Q: What does DFT-r2SCAN give for YNiC$_{2}$ [Amm2]?
A: The mean density of states in a window of roughly ±0.2 eV centred on E$_{F}$ is 0.270 states/eV per atom, the avg. Fermi velocity v$_{F}$ is 4.014 10⁵ m/s, the unscreened plasma energy averaged over polarisation directions is 3.231 eV and the orientation-averaged ρλ product is 21.03 10⁻¹⁶ Ω m².

Q: What does PBEsol+SOC give for AlB2-type TaB$_{2}$ [P6/mmm] (+5.4% shear strain between [1-100] and [0001])?
A: The mean density of states in a window of roughly ±0.2 eV centred on E$_{F}$ is 0.314 states/eV per atom and the avg. Fermi velocity v$_{F}$ is 8.671 10⁵ m/s.

Task: estimate the DFT-PBEsol result for Ca$_{2}$N [R-3m] (+0.75% biaxial strain in the (0001) plane) (remark: without LO-TO splitting).
Answer: highest Γ-point phonon frequency 399 cm^-1

Q: What does DFT-PBEsol give for cristobalite-like BPO$_{4}$ (+1% biaxial strain in the (001) plane)?
A: The transverse wave speed c$_{T}$ in a polycrystalline solid is 4.663 km/s and the elastic Debye temperature θ$_{D}$ is 686.5 K.

Task: estimate the DFT (LDA) result for Ga2CS [P63/mmc] (remark: doubtful: it includes the strain energy of another functional's geometry).
Answer: heat of formation 0.2 eV atom⁻¹

Task: estimate the MACE-MPA-0 (machine-learned potential) result for B2 TiRu [Pm-3m] (-0.5% biaxial strain in the (001) plane).
Answer: atomic volume 14 Å^3/atom
Measurements on unstrained TiRu (Pm-3m) find a volume of 14.42 Å³/atom (diffraction).

Task: estimate the DFT-PBEsol result for Hg$_{3}$PbF$_{8}$ [Pm-3m].
Answer: calculated band gap 1.6 eV

Q: What does DFT-PBEsol give for wurtzite ZnS [P6$_{3}$mc]?
A: The hole conductivity effective mass (directional harmonic mean) is 0.438 m_0, the modulus of rigidity (Hill average) is 33.78 GPa, the aggregate Young's modulus Y (VRH) is 88.65 GPa, the C$_{11}$ is 126.4 GPa and the C$_{12}$ is 59.89 GPa.
Measurements on it find a hole mass of 1.4 m_e (along c, top), a shear modulus of 33.3 GPa (single crystal), a Young's modulus of 87.3 GPa (single crystal), a C11 of 131.2 GPa and a C12 of 59 GPa (single crystal, ultrasonic).

Q: What does rev-vdW-DF2 give for rock-salt CaTe [Fm-3m] (at 1.5 GPa)?
A: The atomic volume is 31 Å^3/atom.
When CaTe (Fm-3m) at ambient pressure is measured, the volume is 31.93 Å³/atom (diffraction).

Task: estimate the PET-OMat-S (machine-learned potential) result for NbTaW$_{2}$ [P4/mmm].
Answer: heat of formation -0.1 eV atom⁻¹

Q: What does DFT-PBEsol give for AuCd [P6$_{3}$/mmc] (remark: without LO-TO splitting)?
A: The highest Γ-point phonon frequency is 172 cm^-1.

Q: What does GW (G₀W₀@PBE) give for antifluorite Na$_{2}$Se [Fm-3m] (+2% biaxial strain in the (001) plane)?
A: The calculated band gap is 3.5 eV.